In$_2$NbS$_2$ [R3m] (wavelength: 633, thickness: 10) was studied in r2SCAN, where its least plasma energy over polarisations equals 1.70 eV, its ratio of the second-greatest to the greatest of the three principal plasma energies equals 1, its width of the clear window above the lowest plasmon equals 0.00 eV, its reflectance at 633 nm equals 63 %, its plasmonic quality −ε1/ε2 at 633 nm equals 0.71 and its lightness L* equals 74.

CdLi$_4$Sb$_2$ [Pmn2$_1$] was studied in r²SCAN+rVV10, where its volume equals 20.4 Å³/atom.

wurtzite-stannite Ag$_2$GeS$_4$Zn was studied in r²SCAN+rVV10 (remark: without LO-TO splitting), where its top optical phonon equals 398 cm-1.

La2Ge2Te [R-3m] was studied in PBEsol, where its energy of formation equals -1.12 eV/atom.

Within r2SCAN, K5Nb4SbO15 [Cm] is found to have a calculated band gap of 2.51 eV.

Within HSE06, HgTe$_4$Zn$_3$ [P$\bar{4}$3m] is found to have a calculated least direct gap of 1.60 eV.

Within LDA, Cd$_2$Se$_3$Sn [R3m] is found to have an energy of formation of -0.47 eV/atom.

CaLi$_4$Sn$_4$Te$_7$ [P2$_1$/m] was studied in an independent-particle absorption spectrum (r²SCAN+rVV10, shifted to HSE06's gap), where its birefringence at 589 nm equals 0.944, its refractive index at 589 nm equals 5.13 and its calculated height of the onset of absorption above the band gap equals 0.19 eV.

Cs$_2$CuS$_4$V [Fddd] was studied in an independent-particle absorption spectrum (r²SCAN+rVV10, shifted to HSE06's gap), where its electronic permittivity by independent particles equals 4.90, its long-wave birefringence by independent particles equals 0.258, its long-wave refractive index by independent particles equals 2.21, its spread of the onset of absorption between polarisations equals 0.13 eV and its calculated height of the onset of absorption above the band gap equals 0.37 eV.

Within r²SCAN+rVV10, F$_{11}$PSi$_2$ [P3m1] is found to have a calculated least direct gap of 6.66 eV.

Sr2AlSbO6 [R-3] was studied in r2SCAN, where its density equals 5.94 g/cm³, its energy above competing phases equals -28 meV/atom and its cohesive energy equals 5.46 eV/atom.

Within PBEsol, Pb$_3$RhSr [P$\bar{6}$m2] is found to have a net moment of 0.00 μB/atom.

Within r²SCAN+rVV10, K3SrAg [Cmcm] is found to have an energy of formation of -0.06 eV/atom.

Within r2SCAN, AlBS$_3$ [Cc] is found to have a volume of 18.1 Å³/atom.

Within r²SCAN+rVV10, Zn2(NH2)F3 [Cm] (remark: without LO-TO splitting) is found to have a top optical phonon of 3530 cm-1.

Within r2SCAN, AlCs$_3$O$_4$Zn [C2] is found to have a density of 4.88 g/cm³, an energy above competing phases of 17 meV/atom and a cohesive energy of 4.06 eV/atom.

silica (SiO$_2$) [I$\bar{4}$m2] was studied in r²SCAN+rVV10, where its calculated least direct gap equals 6.40 eV. In the lab, SiO2 (P42/mnm) shows an optical gap of 8.75 eV (single crystal, 290 K, optical absorption threshold).

Within r2SCAN, Li3NiNCl [Imm2] is found to have a largest atomic moment of 0.05 μB, a magnetisation of 0.01 T and a size of the spin polarisation at Fermi level of 2 %.

LuO$_8$P$_2$Sc [P2/c] (temperature: 300) was studied in Boltzmann equation in PET-MAD, on a structure that the potential relaxed and DFT didn't, where its share of the lattice thermal conductivity that is tunnelling between modes at 300 K by the Boltzmann equation in a learned potential equals 5 %, its share of the heat-carrying phonons' scattering that is by four-phonon collisions at 300 K by the Boltzmann equation in a learned potential equals 4 % and its free path beyond which half of the heat is carried at 300 K by the Boltzmann equation in a learned potential equals 40.2 nm.

Cu$_3$NaTe$_2$ [R$\bar{3}$m] was studied in r2SCAN, where its density equals 6.29 g/cm³, its energy above competing phases equals 59 meV/atom and its cohesive energy equals 3.17 eV/atom.

Cu$_3$Ga$_8$Pt [P4/mmm] (wavelength: 532, thickness: 10) was studied in r2SCAN, where its least plasma energy over polarisations equals 5.92 eV, its reflectance at 532 nm equals 55 %, its plasmonic quality −ε1/ε2 at 532 nm equals 0.00, its lightness L* equals 80, its redness a* equals 3 and its yellowness b* equals -1.

NiP$_3$Si$_5$ [F222] was studied in r2SCAN, where its energy of formation equals -0.14 eV/atom.

pseudowollastonite (calcium metasilicate) [C2/c] was studied in r2SCAN, where its static permittivity equals 9.1. Measurements on CaSiO3 (pseudo-wollastonite (α)) find a static permittivity of 6.82 (ceramic, microwave frequency).

InPPt$_5$ [P4/mmm] was studied in PBEsol, where its resistivity at 300 K of a square wire 8 nm wide equals 32.7 μΩ cm.

Within PBEsol, of the electrons alone, at long wavelengths, Na2Ag2Br3Cl [P4/mmm] is found to have a refractive index of 2.121 and a birefringence of 0.073.

LuCrSe3 [R3c] was studied in HSE06, where its calculated band gap equals 0.64 eV.

Within PBEsol, LaRh2Ge2 [I4/mmm] is found to have a phonon-limited resistivity at 300 K along the best direction of 14.96 μΩ cm, a ratio of the highest to the lowest resistivity by direction of 2.59, a phonon-limited resistivity at 77 K by Ziman's formula of 4.23 μΩ cm, a rise of the phonon-limited resistivity with temperature at 300 K of 0.36 % per K, a Drude lifetime of the electrons at 300 K of 12.3 fs and a plasma energy in PBEsol of 3.96 eV.

Ir$_2$NaSi$_2$ [I4/mmm] was studied in PBEsol, where its logarithmic mean energy of the phonons that couple equals 16.6 meV, its London penetration depth without defects equals 57 nm, its coherence length without defects equals 898 nm and its product of λ and the phonons' mean square energy equals 313 meV².

Nb$_5$W [P$\bar{3}$m1] was studied in r2SCAN, where its energy of formation equals -0.01 eV/atom.

Within r2SCAN, IrKO$_3$ [Pm$\bar{3}$m] is found to have a volume of 11.9 Å³/atom.

barium imide (BaNH) [I4mm] was studied in r2SCAN, where its volume equals 17.4 Å³/atom.

KAlSi2O6 [C2] was studied in r2SCAN, where its calculated least direct gap equals 5.52 eV.